Calculated properties

Formula; Space group; Case; Functional; Remark; Result; expt.
Mg3Cr2S6; P-31c; -; r2SCAN meta-GGA; -; calculated energy gap 1.81 eV; -
Bi₂BrLuO₄; P4/mmm; wavelength: 589; HSE06 with independent particles, at 589 nm; -; "HSE06 refractive index at 589 nm (for photon energies below the direct gap) 2.32; 589 nm birefringence with the HSE06 hybrid functional (if the photon energy is less than the direct gap) 0.075"; -
Al₄CoFe₂; I4/mmm; -; r2SCAN meta-GGA; the magnetic order is undecided; "maximum local magnetic moment 0.65 Bohr magnetons; saturation magnetization 0.00 T; magnitude of the spin polarization at the Fermi level 0.00 %; energy of the lowest non-ferromagnetic order relative to the ferromagnetic state -2 meV per magnetic atom"; -
half-Heusler PdSbY; -; -; HSE06 hybrid DFT; -; calculated energy gap 0.44 eV; -
Ni₂Sc₆Si; P6̄2m; -; r2SCAN meta-GGA; -; "mass density 3.96 g cm⁻³; energy above the lowest-energy combination of other phases 107 meV/atom; E_coh per atom 4.60 eV atom⁻¹; density of states at the Fermi level 0.90 per eV per atom"; -
alpha-antimony dioxide; -; -; r2SCAN meta-GGA; -; "mass density 6.53 g cm⁻³; energy above the lowest-energy combination of other phases -83 meV/atom; E_coh per atom 4.24 eV atom⁻¹"; "density 6.64 g/cm³ (orthorhombic, 298 K); SbO2 (phase not stated): cohesive energy 4.1853 eV per atom (0 K)"
B₄CrY; Pbam; -; r2SCAN+rVV10; -; compression modulus 206 GPa; -
O₈Sr₆Zr; Fm3̄m; -; r2SCAN meta-GGA; -; calculated energy gap 4.33 eV; -
AgF₆Nb; P4₂/mcm; -; r2SCAN+rVV10; -; net spin moment 0.00 μB/atom; -
CoF₅Sr; P2₁/c; -; r2SCAN+U; -; "maximum local magnetic moment 3.11 Bohr magnetons; saturation magnetization 0.00 T; energy of the lowest non-ferromagnetic order relative to the ferromagnetic state -30 meV per magnetic atom"; -
ThMoTe2O9; C2/c; -; HSE06 hybrid DFT; -; calculated energy gap 4.39 eV; -
Al₉Ca₅; R3̄m; -; r2SCAN+rVV10; -; ΔE_f -0.34 eV atom⁻¹; -
C14 MgCo2; P63/mmc; -; r2SCAN meta-GGA; -; "maximum local magnetic moment 1.87 Bohr magnetons; saturation magnetization 0.94 T; magnitude of the spin polarization at the Fermi level 61 %; energy of the lowest non-ferromagnetic order relative to the ferromagnetic state 67 meV per magnetic atom"; -
O₅PbTi₂; Pmmn; -; r2SCAN+U; -; net spin moment 0.00 μB/atom; -
Nb₅P₄Pd₄; I4/m; -; r2SCAN meta-GGA; -; "shear modulus μ 78 GPa; Young's modulus 207 GPa"; -
CdLi₄O₃(132) slab; Imm2; -; r2SCAN meta-GGA; -; surface energy σ 0.75 J m-2; -
As₃Pd₄Tl; Imm2; -; r2SCAN meta-GGA; -; compression modulus 108 GPa; -
AuMg₄Rh₃; I4/mmm; -; r2SCAN meta-GGA; -; ΔE_f -0.55 eV atom⁻¹; -
Co₄Pt₃; I4/mmm; -; r2SCAN meta-GGA; -; compression modulus 233 GPa; -
GdInO3; P63cm; -; HSE06 hybrid DFT; -; ΔE_f -2.60 eV atom⁻¹; -
N₈O₆P₆Sr₃; P3̄; -; r2SCAN meta-GGA; -; net spin moment 0.00 μB/atom; -
B₄MoTi₃W₂; Amm2; -; r2SCAN meta-GGA; -; average volume per atom 11.3 Å3/atom; -
beta-trisilicon tetranitride; P6₃/m; -; r2SCAN meta-GGA; -; ΔE_f -1.28 eV atom⁻¹; formation enthalpy -828 kJ/mol (powder, 298.15 K, fluorine combustion calorimetry)
O₅Ti₂V; C2/c; -; r2SCAN+U; -; net spin moment 0.00 μB/atom; -